{"compound": "GaSb", "space_group": "Pa-3", "method": "DFT (PBEsol)", "remark": "without LO-TO splitting", "maximum zone-center phonon frequency (no LO-TO splitting) [1/cm]": 202, "expt.": "GaSb (F-43m): highest zone-centre phonon 226 cm⁻¹ (by Raman scattering, on a bulk sample)"}
{"compound": "BaRhGa", "space_group": "P4/nmm", "method": "MACE-MPA-0 (machine-learned potential)", "remark": "doubtful: it relaxed to a cell whose proportions differ from the given one's by over 8%", "K0 [GPa]": 10}
{"compound": "HfTi₃N₄", "space_group": "I4/mmm", "method": "MACE-MPA-0 (machine-learned potential)", "atomic volume [Å³ per atom]": 10}
{"compound": "orthorhombic KNbO₃", "system": "+2.4% biaxial strain in the (001) plane, other dimensions held", "method": "revTPSS", "strain energy [meV per atom]": 14.61, "average in-plane stress (tensile positive) [GPa]": 7.544}
{"compound": "TiAu₅", "space_group": "Cmmm", "method": "PBEsol+DMFT", "maximum PM-phase persistent d-shell moment [Bohr magnetons]": 0.666, "maximum instantaneous local moment of a d shell [Bohr magnetons]": 1.735, "ratio of the quasiparticle effective mass to the band mass": 1.443}
{"compound": "YTiB₄", "space_group": "Immm", "system": "on the lattice of YZrB4", "method": "HISS", "theoretical bandgap energy [eV]": 0.0}
{"compound": "GeCdZn₅Se₇", "space_group": "R3m", "method": "DFT (r2SCAN)", "formation enthalpy [eV/atom]": -0.7}
{"compound": "CoSn", "space_group": "P2₁/m", "method": "DFT (r2SCAN)", "formation enthalpy [eV/atom]": 0.2, "expt.": "CoSn (P6/mmm): formation enthalpy -7 kcal/mol (298 K)"}
{"compound": "SrCu2O4", "space_group": "I41/a", "method": "hybrid DFT (HSE06)", "theoretical lowest direct band-gap energy E_dir [eV]": 2.318}
{"compound": "tetragonal perovskite PbTiO₃", "system": "+2% uniaxial strain along [100], other dimensions held", "method": "rev-vdW-DF2", "theoretical bandgap energy [eV]": 1.8}
{"compound": "CaCuZnAl", "space_group": "R3m", "method": "hybrid DFT (HSE06)", "theoretical bandgap energy [eV]": 0.0}
{"compound": "Li8SF6", "space_group": "R-3", "method": "DFT (PBEsol)", "C33 [GPa]": 65.95, "C44 [GPa]": 20.06, "polycrystalline Poisson's ratio ν (Hill average)": 0.294, "longitudinal sound velocity vl (polycrystalline) [km/s]": 5.996, "vt (polycrystal) [km/s]": 3.240, "Debye characteristic temperature from elastic data [K]": 490.9}
{"compound": "InAl₃P₂As₂", "space_group": "Cm", "method": "DFT (r2SCAN)", "formation enthalpy [eV/atom]": -0.6}
{"compound": "GaZn₂SbSO₅", "space_group": "P1", "method": "DFT (r2SCAN)", "remark": "doubtful", "hole effective mass mh* harmonically averaged over directions [m_e]": 0.962}
{"compound": "MnFe₇", "space_group": "Fm-3m", "method": "SevenNet-l3i5 (machine-learned potential)", "formation enthalpy [eV/atom]": 0.0}
{"compound": "LiGaSTe", "space_group": "Cc", "method": "MACE-MPA-0+D3(BJ) (machine-learned potential)", "shear modulus (VRH average) [GPa]": 16.13, "Young's modulus (Voigt–Reuss–Hill average) [GPa]": 42.58, "polycrystalline Poisson's ratio ν (Hill average)": 0.320, "longitudinal sound velocity vl (polycrystalline) [km/s]": 3.846, "vt (polycrystal) [km/s]": 1.978, "Debye characteristic temperature from elastic data [K]": 229.3}
{"compound": "Ti₃GaC", "space_group": "Cmcm", "method": "DFT (r2SCAN)", "remark": "without LO-TO splitting", "maximum zone-center phonon frequency (no LO-TO splitting) [1/cm]": 633}
{"compound": "Sr₂CaMg₃", "space_group": "P4/mmm", "method": "OFR2", "N(E) within ~0.2 eV of EF [states/eV per atom]": 0.901}
{"compound": "GdNi2B2C", "space_group": "I4/mmm", "method": "PBEsol+DMFT", "maximum PM-phase persistent d-shell moment [Bohr magnetons]": 0.059, "maximum instantaneous local moment of a d shell [Bohr magnetons]": 1.040, "ratio of the quasiparticle effective mass to the band mass": 1.163}
{"compound": "Ta₂WRu", "space_group": "F-43m", "method": "DFT (r2SCAN)", "ρ [g/cm^3]": 16.56, "mean nearest-neighbor separation [Å]": 2.762, "unit-cell edge length a [Å]": 6.378, "average distance from the Ru site to its 8 nearest neighbors [Å]": 2.762}
{"compound": "ScNiSn", "space_group": "P6₃mc", "method": "hybrid DFT (HSE06)", "remark": "doubtful: it includes the strain energy of another functional's geometry", "formation enthalpy [eV/atom]": -0.7}
{"compound": "YTiCu₂", "space_group": "P4/mmm", "method": "hybrid DFT (HSE06)", "N(E) within ~0.2 eV of EF [states/eV per atom]": 0.508, "electron spin polarization in an energy window around EF [%]": -10.52, "largest atomic spin magnetic moment [Bohr magnetons]": 1.100}
{"compound": "Ba₈SbP₃", "space_group": "Amm2", "method": "DFT (r2SCAN)", "remark": "doubtful", "N(E) within ~0.4 eV of EF [states/eV per atom]": 0.483}
{"compound": "Pb₂SiGe₂C", "space_group": "P3m1", "method": "DFT (r2SCAN)", "remark": "doubtful: two programs disagree under PBEsol", "mixing energy relative to Pb₂SiGe₃ and Pb₂SiC₃ in the P3m1 structure [meV per atom]": 66.04}
{"compound": "Zr2FeZn", "space_group": "P4/mmm", "method": "PET-OMat-S (machine-learned potential)", "C44 [GPa]": 15.05, "polycrystalline Poisson's ratio ν (Hill average)": 0.394, "longitudinal sound velocity vl (polycrystalline) [km/s]": 4.463, "vt (polycrystal) [km/s]": 1.864, "Debye characteristic temperature from elastic data [K]": 242.3}
{"compound": "L12 TaRh₃", "space_group": "Pm-3m", "system": "-1.2% uniaxial strain along [001]", "method": "HISS+SOC", "N(E) within ~0.2 eV of EF [states/eV per atom]": 0.291, "mean magnitude of the group velocity on the Fermi surface [10⁵ m/s]": 7.466, "strain energy [meV per atom]": 2.184, "uniaxial normal stress (compression negative) [GPa]": -4.166}
{"compound": "Cs₂AgCl₇", "space_group": "I4/mmm", "system": "+2.4% uniaxial strain along [001]", "method": "BEEF-vdW", "theoretical lowest direct band-gap energy E_dir [eV]": 0.882}
{"compound": "RbNaMg₂P₂", "space_group": "P4mm", "method": "PET-OMat-S (machine-learned potential)", "shear modulus (VRH average) [GPa]": 12.51, "Young's modulus (Voigt–Reuss–Hill average) [GPa]": 30.72, "C11 [GPa]": 69.97, "C12 [GPa]": 4.44, "C13 [GPa]": 13.29, "C33 [GPa]": 13.59}
{"compound": "CaAgAs", "space_group": "I4/mmm", "method": "hybrid DFT (HSE06)", "theoretical bandgap energy [eV]": 0.0}
{"compound": "Cs₂CaCl₂I₂", "space_group": "I4/mmm", "system": "+3% uniaxial strain along [100]", "method": "MACE-MPA-0 (machine-learned potential)", "strain energy [meV per atom]": 3.158, "uniaxial normal stress (compression negative) [GPa]": 0.772}
{"compound": "Ge₄Sn₂S₄TeSe", "space_group": "Cm", "system": "-1.5% biaxial strain in the (001) plane, other dimensions held", "method": "DFT (PBEsol)", "remark": "without LO-TO splitting", "maximum zone-center phonon frequency (no LO-TO splitting) [1/cm]": 251}
{"compound": "TaWS₃Te", "space_group": "P3m1", "system": "+3% uniaxial strain along [1-100], other dimensions held", "method": "DFT (LDA)", "theoretical bandgap energy [eV]": 0.0}